DFT results

Hf2AlN3 [Immm]
functional: PET-OMat-S (machine-learned potential)
remark: without LO-TO splitting
highest phonon wavenumber at q = 0 (without LO–TO splitting): 644 cm-1

Sr2CaF6 [Immm]
functional: optB88-vdW
atomic volume: 15.6 Å³/atom

BaLuAgSe3 [Cmcm]
functional: HSE06
calculated minimum direct energy gap: 2.401 eV

VW2Si2C5 [No. 156]
functional: HSE06
calculated E_gap: 0.00 eV

WMo2S5Te [P3m1]
functional: SevenNet-l3i5+D3(BJ) (machine-learned potential)
elastic tensor component C44: 9.69 GPa
Poisson's ratio (Voigt–Reuss–Hill average): 0.327

CaAu2GeS4 [I222]
functional: HSE06
atomic volume: 25.3 Å³/atom

SnPdMg4 [No. 97], on the lattice of Mg4PdAl
functional: PET-OMat-S (machine-learned potential)
lowest optical phonon frequency at Γ (imaginary shown as negative): 63.27 cm-1

ordered Na0.5Li1.5SrS2 [No. 8], on the lattice of NaLi3Sr2Se4
functional: PBEsol
lowest optical phonon frequency at Γ (imaginary shown as negative): 67.64 cm-1
average ε∞: 4.173
orientationally averaged refractive index in the long-wavelength limit: 2.043

NaRb2TlI6 [R-3]
functional: r2SCAN+rVV10
remark: doubtful
mh* (harmonic average over directions): 1.303 m0

VCa5O6 [No. 12], +1% uniaxial strain along [010]
functional: MACE-MPA-0 (machine-learned potential)
remark: not the ground state; without LO-TO splitting
highest phonon wavenumber at q = 0 (without LO–TO splitting): 432 cm-1

CuSr2O4 [No. 139], at 4 GPa
functional: r²SCAN
average DOS within approximately ±0.2 eV of the Fermi level: 0.269 states/eV per atom

BeGeN2 [I-42d], +1.6% biaxial strain in the (100) plane, other dimensions held
functional: DSH
calculated minimum direct energy gap: 5.091 eV
experimental value: unstrained BeGeN2 (Pmc21): band gap 4.9 eV (powder, diffuse reflectance)

PbCl2 [No. 11], +1% biaxial strain in the (100) plane
functional: SevenNet-l3i5 (machine-learned potential)
lowest optical phonon frequency at Γ (imaginary shown as negative): 32.97 cm-1

PdRhIn2 [Fm-3m]
functional: r²SCAN
calculated density: 10.75 g/cm³
mean nearest-neighbour (NN) spacing: 2.803 Å
a-axis length: 6.473 Å
mean bond length between the Rh site and its 8 nearest neighbours: 2.803 Å

AgAu5In [Cm]
functional: r²SCAN
average distance between Ag and its 12 nearest neighbours: 2.934 Å
average distance between Au and its 12 nearest neighbours: 2.941 Å

Ru2BaS4O2 [No. 5]
functional: HSEsol
remark: doubtful
calculated minimum direct energy gap: 0.496 eV